DFT-PBEsol run on Cs2AgScBr6 in Fm-3m (remark: without LO-TO splitting) finished: highest optical phonon frequency at Γ = 229 cm-1
DFT (r2SCAN) run on trigonal ZnO in #156, ε_biax = +2.4% in the (0001) plane, all other strains zero (remark: without LO-TO splitting) finished: highest optical phonon frequency at Γ = 529 cm-1 [experiment: unstrained ZnO (P63mc): highest zone-centre phonon 551.7 cm⁻¹ (single crystal, 10 K, inelastic neutron scattering)]
DFT-PBEsol run on tetragonal AgInTe2 in #122, under 1.5 GPa (remark: without LO-TO splitting) finished: highest optical phonon frequency at Γ = 174 cm-1 [experiment: AgInTe2 (I-42d) at ambient pressure: highest zone-centre phonon 168 cm⁻¹ (far-infrared reflectivity)]
r2SCAN+D3(BJ) run on Na2HgCl4 in Cmmm (remark: without LO-TO splitting) finished: highest optical phonon frequency at Γ = 218 cm-1
MACE-MPA-0 (machine-learned potential) run on tetragonal HfTiAg in #129 (remark: without LO-TO splitting) finished: highest optical phonon frequency at Γ = 267 cm-1
DFT-PBEsol run on triclinic In4AlGaP4Sb2 in #1 (remark: without LO-TO splitting) finished: highest optical phonon frequency at Γ = 409 cm-1
DFT (r2SCAN) run on monoclinic Ge3Si6C in #8 (remark: without LO-TO splitting) finished: highest optical phonon frequency at Γ = 636 cm-1
hybrid DFT (HSE06) run on orthorhombic TaVGa in #74, (100) in-plane biaxial strain of +0.5% (remark: without LO-TO splitting) finished: highest optical phonon frequency at Γ = 398 cm-1
PBEsol+D3 run on tetragonal OF2 in #141, under 2 GPa (remark: without LO-TO splitting) finished: highest optical phonon frequency at Γ = 938 cm-1
DFT-PBEsol run on tetragonal Mg2ZnN2 in #139 (remark: without LO-TO splitting) finished: highest optical phonon frequency at Γ = 721 cm-1
rVV10 run on orthorhombic BSe in #42 (remark: without LO-TO splitting) finished: highest optical phonon frequency at Γ = 974 cm-1
PET-OMat-S (machine-learned potential) run on monoclinic MgZn3S2Te2 in #5 (remark: without LO-TO splitting) finished: highest optical phonon frequency at Γ = 333 cm-1